When an yttrium-on-silver substitution (YAg) in CuAl2-type AgIn2 (25% Y doping) is calculated with r2SCAN, the lattice parameter a is 6.933 Å, the cell length c is 5.992 Å, the mean dopant–neighbour distance over the 10 closest atoms is 3.177 Å and the relative change in volume per atom is 6.498 %.

When hexagonal W2MoCrN4 (P-6m2, hexagonal) is calculated with r²SCAN+rVV10, the formation energy per atom is -0.41 eV atom⁻¹.

When a neutral magnesium vacancy (VMg) (site 2 of 2) in tetragonal ordered Mg0.5Zn0.5O (P-42_1m, tetragonal) (32-atom supercell) is calculated with r2SCAN, the theoretical widest DOS gap near the Fermi level E_F is 1.743 eV and the theoretical ε(lowest unoccupied) − ε(highest occupied) is 0.281 eV. Experimentally, Mg0.5Zn0.5O (alloy, P63mc) has a band gap of 4.5 eV (film).

When the (100) surface of orthorhombic CrAsTe (Pca2_1, orthorhombic) (9.4 Å thick layer) is calculated with LDA, the electron affinity is 4.95 eV.

When the (101) surface of Rh5AgIn4 (P4/mmm) (12.5 Å film) is calculated with r2SCAN, the DOS within ~0.2 eV of E_F is 0.494 states/eV per atom.

When Zn substituting for Si in SrAgCuSi2 (I-4m2) (1 in 10) is calculated with r2SCAN, the DOS within ~0.4 eV of E_F is 0.333 states/eV per atom.

We ran PET-OMat-S (machine-learned potential) on hexagonal ScAuIn (P6_3/mmc, hexagonal) and found that its formation energy per atom is -0.63 eV atom⁻¹.

When Zn substituting for In in HfAu2In (Fm-3m) (1 in 8) is calculated with rev-vdW-DF2 (remark: doubtful: it includes the strain energy of another functional's geometry), the substitution energy E_sub is -0.42 eV.

We ran LDA on the (110) surface of HfZr3NbN5 (I4mm) (9.0 Å film) and found that its work function Φ is 2.53 eV.

When a cadmium-on-gallium substitution (Cd_Ga) in orthorhombic V4GaC2 (Cmcm, orthorhombic) (on 1 of 6 sublattice sites) is calculated with HSE06 (remark: doubtful: it includes the strain energy of another functional's geometry), the substitution energy E_sub is 2.13 eV.

We ran TPSS on the (11-20) surface of hexagonal lanthanum scandate (P-6m2, hexagonal) (17.8 Å thick layer) and found that its ionization potential is 4.84 eV.

When a (001) film of V4Pd5 (about 7 Å thick, with Pt for the outermost Pd) is calculated with PBEsol, the magnetization M is 0.09 μ_B/atom.